Computed values

r²SCANh gives Cu2 Mg1 S4 Si1 (I-42m, tetragonal) a calculated least direct gap of 2.88 eV, a density of 3.43 g/cm³ and an energy above competing phases of -17 meV/atom. In the lab, Cu2 Mg1 S4 Si1 (orthorhombic, Pmn21) shows a band gap of 3.2 eV and a density of 3.392 g/cm³ (from X-ray cell).

r²SCAN with independent particles and r²SCANh's gap, where absorption reaches 1 per μm predicts that AsSe2 (C2) (gap: own, wavelength: 589, thickness: 500) (remark: by direct transitions alone, 0.26 eV above the indirect gap) has a photon energy at which absorption reaches 1 per μm of 2.30 eV.

r²SCAN+rVV10 gives a (110)-oriented surface of beta-Ag2MoO4 an ionization potential of 6.24 eV.

r²SCAN, with independent particles predicts that ThHg2 (P63/mmc) has a film's extinction coefficient k at 365 nm of 2.48 and a film's refractive index n at 365 nm of 2.28.

r²SCAN gives Co1 Ge1 Mn1 (P63mc, hexagonal) a density of 8.05 g/cm³, an energy above competing phases of 66 meV/atom, a cohesive energy of 4.12 eV/atom and a states at Fermi level of 0.35 per eV per atom.

r²SCAN+U predicts that Cr1 O6 Ta1 Ti1 (P42nm, tetragonal) has a volume of 10.7 Å³ per atom.

HSE06 predicts that K2 O3 Te1 (P-3, trigonal) has an energy of formation of -1.49 eV per atom.

HSE06 gives Zn3BeTe4 (P-43m) an energy of formation of -0.57 eV per atom.

r²SCAN gives Cr1 O6 Pb3 (Cmc21, orthorhombic) a bulk modulus of 46 GPa.

r²SCAN+rVV10 gives a (110)-oriented surface of As2 Ga4 Ge1 Te1 (I-42m, tetragonal) a surface energy of 0.77 J/m².

HSE06 predicts that Al1 Ga1 O3 (Pna21, orthorhombic) has a calculated band gap of 5.52 eV. Measurements on Al1 Ga1 O3 (alloy, R-3c) find a band gap of 6.45 eV (film, XPS energy-loss onset).

r²SCAN predicts that K2Cd3GeP4 (Cm) has a free path beyond which half of the heat is carried at 300 K by the Boltzmann equation in r2SCAN of 9.3 nm and a share of the heat-carrying phonons' scattering that is by four-phonon collisions at 300 K by the Boltzmann equation in r2SCAN of 15.2 %.

r²SCAN gives a (122)-oriented surface of In3 Nb12 Ta1 (Pmmm, orthorhombic) a work function of 4.00 eV.

r²SCAN gives the (201) surface of La4SnTe3 (Cmmm) a surface energy of 0.50 J/m².

r²SCAN+rVV10 gives Ca6HfO8 (Fm-3m) a density of 4.24 g/cm³, an energy above competing phases of 21 meV/atom and a cohesive energy of 6.25 eV/atom.

r²SCAN+rVV10 gives As4 Ba3 (Fdd2, orthorhombic) a bulk modulus of 37 GPa.